Simulation summary

TiAl2 in P63/mmc by DFT-r2SCAN => calculated density 3.566 g cm⁻³, mean distance to the closest neighbouring atom 2.671 Å, lattice parameter a 5.115 Å, unit-cell parameter c 8.371 Å, ⟨d⟩ from the Ti site to its 16 NNs 3.031 Å [observed: TiAl2 (I41/amd): density 3.512 g/cm³ (X-ray density)]
SnGe5 in P3m1 by DFT-r2SCAN => volume 24.9 Å3/atom
Ca3Te2Se in Immm by vdW-DF2 (remark: without LO-TO splitting) => highest phonon wavenumber at q = 0 (without LO–TO splitting) 181 cm⁻¹
HfSSe in P21/m by GW (G₀W₀@HSE06) => calculated band gap 1.84 eV
ordered Al0.5Ga0.5N in P4/mmm, 1/1 superlattice by TASK => calculated band gap 2.48 eV
Sc3FeO in Pm-3m, -1.5% biaxial strain in the (111) plane by DFT-PBEsol => volume 15.4 Å3/atom
Y3PdGa2 in P4/mmm by DFT-PBEsol => lowest optical-branch frequency at the BZ center (negative for an imaginary mode) 73.34 cm⁻¹
VPtGa in F-43m, constrained to the NbPtGa lattice by DFT-r2SCAN => mean distance to the closest neighbouring atom 2.610 Å, ⟨d⟩ from the V site to its 4 NNs 2.610 Å
BaAg2HfSe2S2 in C2 by DFT-r2SCAN => heat of formation -1.27 eV atom⁻¹
ordered Ga0.8Al0.2P0.4As0.6 in R3m by DFT (LDA) => orientationally averaged effective hole mass (harmonic average) 0.129 m_e
CuAl2-type Zr2Ni by PET-OMat-S (machine-learned potential) => lowest optical-branch frequency at the BZ center (negative for an imaginary mode) 103.3 cm⁻¹
NiAgC4N4 in Cmcm by r2SCAN+D3(BJ) => highest zone-center phonon frequency of the computed cell 2263 cm⁻¹, largest atomic spin magnetic moment 0.564 Bohr magnetons
TaAg3 in P-6m2 by DFT-PBEsol => volume 16.9 Å3/atom
Zr2TaMo3 in P2/m by SevenNet-0 (machine-learned potential) => heat of formation -0.03 eV atom⁻¹
YPtAs in P-6m2 by BLYP => calculated band gap 0.00 eV
wurtzite InP in P63mc, +1.5% uniaxial strain along [1-100] by WC => volume 25.5 Å3/atom [observed: unstrained InP (F-43m): volume 25.03 Å³/atom (diffraction)]
Na2CaHfTe4 in P2/m, -0.8% (001) biaxial strain by DFT-r2SCAN => volume 30.3 Å3/atom
CdInGaSe2Te2 in C2, +2.4% uniaxial strain parallel to [001] by MACE-MPA-0 (machine-learned potential) => E_strain 1.361 meV/atom, uniaxial stress (tension positive) 0.565 GPa
MnPd2Pb in Fm-3m, +1.2% (001) biaxial strain by DFT-PBEsol (remark: without LO-TO splitting) => highest phonon wavenumber at q = 0 (without LO–TO splitting) 163 cm⁻¹
BeZn2S2Se in I-4m2 by SOGGA => lowest optical-branch frequency at the BZ center (negative for an imaginary mode) 72.36 cm⁻¹, ε∞ (isotropic average) 6.306, direction-averaged n(0) 2.511, birefringence Δn (ne − no) 0.006
Pt5InAs in P4/mmm by DFT-r2SCAN => near-Fermi-level density of states (DOS, window half-width ≈ 0.2 eV) 0.160 states/eV per atom
CsAlH2 in Cmcm by DFT-PBEsol => heat of formation -0.21 eV atom⁻¹
GaAl3AsBi3 in P3m1, constrained to the GaAl3AsSb3 lattice by MACE-MPA-0 (machine-learned potential) => lowest optical-branch frequency at the BZ center (negative for an imaginary mode) 24.32 cm⁻¹
Pb2TeCl2 in P-3m1 by DFT-PBEsol => direction-averaged n(0) 2.987